Measurements on LiMnO2 (Pmmn) find an ordered moment of 3.69 μB (for Mn, at 11 K, by neutron diffraction, on a powder). lithium manganese dioxide (LiMnO<sub>2</sub>) in P-1 (biaxially strained by -4.5% in the (001) plane, cell otherwise fixed) was studied in r2SCAN, where its maximum atom-resolved spin moment equals 3.530 Bohr magnetons.
ZnFeNiO4 in Imma was studied in HSE06, where its magnetization M equals 0.00 Bohr magnetons per atom.
CrMnO4 in P21/m (+1.6% uniaxial strain along [001]) was studied in PBE+U, where its maximum atom-resolved spin moment equals 3.117 Bohr magnetons.
GaYN<sub>2</sub> in P3m1 (under biaxial strain of +2.4% in the (0001) plane) was studied in r2SCAN (remark: doubtful: it includes the strain energy of another functional's geometry), where its total energy per atom referenced to zero strain equals 5.900 meV/atom.
TiNi2Au in Fm-3m was studied in MACE-MPA-0 (machine-learned potential), where its atomic volume equals 13.7 Å³ per atom.
Within PET-MAD-S 1.6 (machine-learned potential), ZnBeO<sub>2</sub> in P3m1 (under biaxial strain of -0.75% in the (0001) plane) is found to have a total energy per atom referenced to zero strain of 0.906 meV/atom and an average in-plane stress (tensile positive) of -2.132 GPa.
Within rigid-ion Morse (force field), magnesium metasilicate (MgSiO<sub>3</sub>) in C2/m (under biaxial strain of -3% in the (100) plane) is found to have a total energy per atom referenced to zero strain of 17.92 meV/atom and an average in-plane stress (tensile positive) of -9.461 GPa.
Within HSEsol, MoWSTe<sub>3</sub> in P3m1 (uniaxial strain ∥ [11-20]: +2%) is found to have a computed min. direct gap of 1.129 eV.